Calculations on ScInGe2O7 [C2] with LDA yield a formation enthalpy of -2.39 eV atom⁻¹.

With PBE, we obtain for Sc substituting for In in InAl3N4 [Pm] (1 in 4) a length of lattice vector a of 5.205 angstrom, a cell parameter along the b axis of 3.212 angstrom, a c of 5.638 angstrom, an average of the 4 shortest interatomic distances from the doping site of 2.071 angstrom and a volume change per atom of -0.671 %.

With PBEsol, we obtain for a vanadium-for-Cr substitution in Cr3Ga [Pm-3n] (site fraction 1/24) a length of lattice vector a of 4.542 angstrom, an average of the 14 shortest interatomic distances from the doping site of 2.648 angstrom and a volume change per atom of 0.458 %.

With optB88-vdW, we obtain for a neutral S vacancy (site 1 of 2) in Pt3S2Se4 [P3m1] (36-atom cell) an average DOS within approximately ±0.4 eV of the Fermi level of 0.257 states/eV per atom.

Calculations on the fcc Ag (001) surface (film 10.4 angstroms in thickness) with PBE yield an average DOS within approximately ±0.2 eV of the Fermi level of 0.261 states/eV per atom.

With PBE, we obtain for the (11-20) surface of Sn2GeSi [P3m1] (6.4 Å film, hydrogen-capped) an electron affinity χ of 3.46 eV.

Calculations on the (100) surface of Hf3Si2 [P4/mbm] (3.5 Å film) with PBEsol yield a vacuum work function of 3.91 eV.

With SevenNet-0+D3(BJ) (machine-learned potential), we obtain for a P-for-Se substitution in ordered SnS1.5Se0.5 [Pmc2_1] (site fraction 1/4) a substitution energy E_sub of 1.06 eV.

With HSE06@PBE, we obtain for neutral antisite Si on the Mg sublattice (6-fold site) in Mg4SnSiO8 [P2/m] (periodic cell with 28 atoms) a calculated largest spacing between adjacent energy levels near the Fermi level of 3.085 eV and a calculated occupied-unoccupied gap of 2.080 eV.

With PBE0@PBE, we obtain for neutral antisite Sr on the Ca sublattice in SrCaSTe [R3m] (periodic cell with 28 atoms) a calculated largest spacing between adjacent energy levels near the Fermi level of 3.074 eV and a calculated occupied-unoccupied gap of 3.074 eV.

Calculations on a Hg-for-Ga substitution (site 3 of 4) in Ga4Te2SeS [P3m1] (doped with 25% mercury) with PBE+D3(BJ) yield a length of lattice vector a of 4.010 angstrom, a c of 15.75 angstrom, an average of the 4 shortest interatomic distances from the doping site of 2.540 angstrom and a volume change per atom of 3.227 %.

With SevenNet-0 (machine-learned potential), we obtain for the (11-20) surface of CoNiGeSi3 [R3m] (7.6 Å film) a γ_surf of 0.99 J/m^2.

With r2SCAN, we obtain for the (100) surface of Ti2BC [P21/m] (13.1 Å film) a γ_surf of 1.72 J/m^2.

With HSE06, we obtain for the zinc-blende Sn0.5Ge0.5 (110) surface (d_slab = 6.5 Å, hydrogen termination) an electron affinity χ of 3.30 eV.

Calculations on the Hg2PBr (11-20) surface [R3m] (film 4.3 angstroms in thickness) with PET-OMat-S (machine-learned potential) yield a γ_surf of 0.02 J/m^2.

Calculations on the neutral Sb vacancy in In2GaAs2Sb [P3m1] (periodic cell with 24 atoms) with PBE yield an average outward breathing displacement of the defect's nearest neighbours of -0.261 angstrom and a largest host-atom relaxation distance of 0.502 angstrom.

Calculations on the (001) surface of pyrite-type PtP2 [Pa-3] (5.7 Å film) with PBEsol yield a calculated band-gap energy of 0.50 eV.

With HSE06@PBE, we obtain for the (10-10) surface of wurtzite BeO [P63mc] (9.3 Å film) a calculated band-gap energy of 7.31 eV. Experimentally, bulk BeO (wurtzite, P63mc) has a band gap of 10.6 eV.

Calculations on the (0001) surface of α-quartz SiO2 [P3221] (9.1 Å film) with PBEsol yield an electron affinity χ of 4.66 eV. In the lab, SiO2 (amorphous) shows an electron affinity of 0.9 eV (300 K, approximate).

Calculations on the (100) surface of θ-Al2O3 [C2/m] (11.6 Å film) with PBEsol yield an E_vac − E_VBM of 6.92 eV.

Calculations on La2AlGaO6 [R-3] with PBE yield an εs of 33.5.

Calculations on the RhCo (11-20) surface [P-6m2] (film 7.9 angstroms in thickness) with PBEsol yield a net magnetic moment μ of 1.25 μB/atom.

With PET-OMat-S+D3(BJ) (machine-learned potential), we obtain for the wurtzite GaP (11-20) surface [P6_3mc] (film 7.7 angstroms in thickness) a γ_surf of 0.93 J/m^2. Experiment gives GaP (F-43m) a surface energy of 1.5 J/m² (single crystal, (110) face, indentation bend fracture).

With PBE, we obtain for the ordered ZnS0.5Se0.5 (11-20) surface [R3m] (film 5.9 angstroms in thickness) an E_vac − E_VBM of 5.86 eV.